Computed values

NbNi (P4/nmm) by r²SCAN -> unit-cell edge length a 3.157 Å, c lattice constant 5.774 Å, theoretical density 8.750 g/cc, ⟨d$_{NN}$⟩ 2.579 Å, average distance from Nb to its 14 nearest neighbors 2.881 Å
Cu$_{3}$AsS$_{4}$ (P$\bar{4}$3m), -2% axial strain in the [110] direction by GGA-PBEsol (remark: without LO-TO splitting) -> top zone-centre optical mode 334 1/cm
Pb$_{3}$Sn$_{2}$S$_{2}$Se$_{3}$ (R3m) by HSE -> ΔE$_{f}$ -0.5 eV atom⁻¹
Pd$_{2}$NiSn (Fm$\bar{3}$m) by AM05 (remark: doubtful: it includes the strain energy of another functional's geometry) -> ΔE$_{f}$ -0.3 eV atom⁻¹
Pd$_{3}$In (Pm$\bar{3}$m), ε$_{biax}$ = +1.5% in the (111) plane by GGA-PBEsol -> lowest q = 0 optical phonon frequency ν$_{opt}$ (minus sign if imaginary) 117.6 1/cm
Sr2SnPbSi (Pm), +1.2% biaxial strain in the (010) plane by GGA-PBEsol -> DOS near E$_{F}$ (about ±0.2 eV) 0.462 states/eV per atom, total energy per atom referenced to zero strain 2.358 meV/atom, mean in-plane normal stress in the tension-positive convention 0.917 GPa
wurtzite GaAs (P6$_{3}$mc), ε$_{biax}$ = -1% in the (11$\bar{2}$0) plane by r²SCAN -> cell volume per atom 22 Å^3/atom [measured: unstrained GaAs (F-43m): volume = 22.59 Å³/atom (diffraction)]
ordered MgHf$_{0.5}$Ti$_{0.5}$O$_{3}$ (R3) by GGA-PBEsol -> lowest q = 0 optical phonon frequency ν$_{opt}$ (minus sign if imaginary) 187.2 1/cm, average high-frequency dielectric constant 4.736, direction-averaged n(0) 2.176, Δn (n$_{e}$ − n$_{o}$) -0.052
rhombohedral KRb₂Cu₃P₂ (R3̄m, #166) by r2SCAN+D3(BJ)-ATM -> cell volume per atom 25 Å^3/atom
ordered ZrSi$_{0.5}$Ge$_{0.5}$O$_{4}$ (I$\bar{4}$) by PET-OMAD-S (machine-learned potential) -> Hill shear modulus 92.24 GPa, Young's modulus E in the Hill approximation 243.5 GPa, ω$_{max}$(Γ) of the simulation cell 832.0 1/cm, mixing energy relative to ZrGeO$_{4}$ and ZrSiO$_{4}$ in the I41/a structure 4.860 meV/atom, isotropic Poisson ratio (VRH) 0.320, polycrystalline longitudinal elastic wave velocity v$_{l}$ 7.858 km/s
Gd2Ru3Pt (R-3m) by GGA-PBEsol -> elastic stiffness coefficient c$_{13}$ 117.6 GPa, elastic stiffness coefficient c$_{33}$ 282.6 GPa, elastic stiffness coefficient c$_{44}$ 71.31 GPa, largest on-site spin moment 7.025 μ_B, isotropic Poisson ratio (VRH) 0.353, polycrystalline longitudinal elastic wave velocity v$_{l}$ 4.517 km/s
CaZrTeO$_{6}$ (P312) by PET-MAD-S 1.6 (machine-learned potential) -> bulk modulus K 101 GPa
ordered BeSn$_{0.5}$Ge$_{0.5}$As$_{2}$ (I$\bar{4}$) by r²SCAN -> cell volume per atom 21 Å^3/atom
Cs$_{3}$ReO$_{4}$ (I$\bar{4}$2m) by r²SCAN -> static dielectric constant 9
AlB2N3 (Imm2), at 4 GPa by rSCAN -> cell volume per atom 7 Å^3/atom
ordered Sc$_{0.2}$In$_{0.6}$Al$_{0.2}$N (R3m), +1% axial strain in the [1$\bar{1}$00] direction by r²SCAN -> total energy per atom referenced to zero strain 0.725 meV/atom, σ$_{uniaxial}$ (tensile > 0) 1.632 GPa
CaAu$_{2}$In (Fm$\bar{3}$m) by GGA-PBEsol -> DOS near E$_{F}$ (about ±0.2 eV) 0.378 states/eV per atom, Fermi-surface average of v$_{F}$ 9.858 10⁵ m/s, Hill shear modulus 20.75 GPa, Young's modulus E in the Hill approximation 57.14 GPa, elastic stiffness coefficient c$_{11}$ 94.50 GPa, elastic stiffness coefficient c$_{12}$ 68.40 GPa
SrNiTeO$_{6}$ (P312), ε$_{biax}$ = +1.2% in the (0001) plane by GGA-PBEsol (remark: without LO-TO splitting) -> top zone-centre optical mode 668 1/cm
Ta$_{3}$W (Immm) by HSEsol+SOC -> cell volume per atom 17 Å^3/atom
ordered GeS$_{1.5}$Se$_{0.5}$ (Pm), ε$_{biax}$ = -2% in the (100) plane by rVV10 (remark: without LO-TO splitting) -> top zone-centre optical mode 351 1/cm
Rb2PbZn2S4 (C2/m) by HSE -> theoretical band gap 2.3 eV
NbMo$_{3}$ (P4/mmm) by r²SCAN (remark: doubtful) -> Fermi-surface average of v$_{F}$ 7.046 10⁵ m/s
ordered Mg$_{0.5}$Zn$_{0.5}$S (I$\bar{4}$2d) by mBEEF -> cell volume per atom 21 Å^3/atom
ScRhZn$_{3}$Cd (R3m) by r²SCAN -> ΔE$_{f}$ -0.4 eV atom⁻¹
SrCa3Te2S2 (Cmmm), -0.75% biaxial strain in the (001) plane by GGA-PBEsol -> theoretical minimum direct band gap 1.601 eV
AuCu I by r²SCAN (remark: doubtful: the k-mesh, or the interpolation on it, may be too coarse) -> unit-cell edge length a 2.808 Å, c lattice constant 3.688 Å, longest Cu bond length in the first coordination shell 2.808 Å [measured: a = 2.8, c = 3.67 Å (diffraction)]
AgTaCl6 (R-3) by LAK -> cell volume per atom 25 Å^3/atom
ordered In$_{0.5}$Ga$_{0.5}$Sb$_{0.75}$As$_{0.25}$ (P4mm) by HISS -> DOS near E$_{F}$ (about ±0.4 eV) 0.282 states/eV per atom
ordered In$_{0.75}$Al$_{0.25}$As (P3m1), constrained to the In$_{3}$AlP$_{4}$ lattice by HISS+SOC -> theoretical band gap 1.8 eV
AuIn3P2Se2 (P-4m2) by r²SCAN -> theoretical density 5.913 g/cc, ⟨d$_{NN}$⟩ 2.577 Å, unit-cell edge length a 4.207 Å, c lattice constant 12.08 Å, average distance from the Au site to its 4 nearest neighbors 2.605 Å
In$_{2}$Al$_{2}$NAs$_{3}$ (P3m1), constrained to the In$_{2}$Al$_{2}$NP$_{3}$ lattice by PET-MAD-S 1.6 (machine-learned potential) -> lowest q = 0 optical phonon frequency ν$_{opt}$ (minus sign if imaginary) 40.58 1/cm
ordered Sc$_{0.8}$In$_{0.2}$N (Immm) by OFR2 -> average electron effective mass 0.31 mₑ